Simulation summary

Compound	Symmetry	Case	Theory	Result	measured
Ga7Cu2Co(001) surface	P4/mnc, #128	spin polarization neglected	DFT (r2SCAN)	surface energy per unit area 0.8 J m-2	-
SnZr2CoTe2	P-4m2, #115	-	DFT (r2SCAN)	atomic volume 22 Å^3/atom	-
CsSbSe2	C2/c, #15	-	DFT (r2SCAN)	crystal density 4.11 g/cc; energy above the lowest-energy combination of other phases 15 meV per atom; cohesion energy 2.90 eV/atom	CsSbSe2 (P21/c): density 4.92 g/cm³ (direct density measurement)
Gd8Si8O27	P1	-	DFT (r2SCAN)	crystal density 5.93 g/cc; energy above the lowest-energy combination of other phases 36 meV per atom; cohesion energy 6.78 eV/atom	-
In4AsP3	I-42m, #121	-	r2SCAN+rVV10	modulus of rigidity (G) 32 GPa; elastic modulus 84 GPa	-
TlHf2N	P6_3/mmc, #194	-	r2SCAN+rVV10	atomic volume 17 Å^3/atom	-
Cd2YAsSe2	P-3m1, #164	-	r2SCAN+rVV10	crystal density 5.51 g/cc; energy above the lowest-energy combination of other phases 29 meV per atom; cohesion energy 3.65 eV/atom	-
Ti4C3Bi	P6_3/mmc, #194	-	r2SCAN, with faces that a learned potential relaxed and DFT didn't	nanoparticle formation energy ΔEf at a size of 5 nm, using slab models relaxed only with a machine-learned interatomic potential -0.628 eV/atom	-
BeSnF4	Pnma	-	r2SCAN+rVV10	magnetic moment 0.0 Bohr magnetons per atom	-
V3CrO9	P6_3/mmc, #194	-	hybrid DFT (HSE06)	calculated Eg^dir 3.37 eV	-
Zr3Cu2Ce16O40	P-4, #81	-	DFT (r2SCAN)	formation energy -3.5 eV/atom	-
Zr2Se3S3	Pm, #6	-	DFT (r2SCAN)	formation energy -1.3 eV/atom	-
Nb2AlLi7O10	P-1, #2	-	PBE0	atomic volume 9 Å^3/atom	-
Sr3La(CN2)2F5	Cm	-	hybrid DFT (HSE06)	atomic volume 14 Å^3/atom	-
Cs2Ba2Te3	R-3m	-	r2SCAN+rVV10	barrier height for layer gliding 5.61 meV Å⁻²; barrier height for layer gliding (at the higher-barrier gap where there are two) 5.61 meV Å⁻²	-
WZrSi(210) surface	Pnma, #62	-	DFT (r2SCAN)	surface energy per unit area 2.3 J m-2	-
Sb2TeSe2	Pnma	-	HSE06+D3	formation energy -0.2 eV/atom	-
ZrN	Fm-3m, #225	-	a learned potential, on a structure that the potential relaxed and DFT didn't	mean atomic volume of the structure optimised with a machine-learned potential and not with DFT 11.84 Å^3/atom; MLFF formation energy E_form of the MLFF-optimised structure without DFT re-optimisation -1.910 eV/atom; ML-potential decomposition energy (negative if stable, structure relaxed by the potential and not by DFT) -101 meV per atom	volume 11.99 Å³/atom (diffraction), formation enthalpy -365.3 kJ/mol (298.15 K)
TaHf2C3(001) surface	Immm, #71	-	the study of adsorption in HSE06 (starting from r2SCAN's structures)	adsorption energy E_ads of H at the HSE06 level -0.13 eV	-
Ca3Y2SiS4	C2/m	-	hybrid DFT (HSE06)	calculated energy gap 0.7 eV	-
SnCa4As4	P2_12_12_1, #19	-	hybrid DFT (HSE06)	calculated energy gap 1.3 eV	-
Th3Ga3CsTe3	C2/m, #12	-	r2SCAN+rVV10	magnetic moment 0.0 Bohr magnetons per atom	-
chalcopyrite BeSiSb2	I-42d	(100) surface	r2SCAN+rVV10	surface energy per unit area 0.9 J m-2	-
ReAlZnO3N(001) surface	P-4m2, #115	-	DFT (r2SCAN)	ionization potential 4.1 eV	-